First-principles data

ordered Cr₂S₁.₅Se₁.₅ (space group R3), [0001] axis strained uniaxially by +1.6%
functional: DFT-HSE06
calculated energy band gap: 0.67 eV

Al₂Ga₂SbPAs₂ (space group Fmm2)
functional: PBE0@PBE
calculated energy band gap: 2.10 eV

wurtzite aluminium antimonide
functional: HSE06@PBE
calculated energy band gap: 1.51 eV
lab value: AlSb (F-43m): band gap 1.6 eV

iron(III) antimonate (FeSbO₄) (space group F222)
functional: r2SCAN+rVV10
calculated energy band gap: 2.31 eV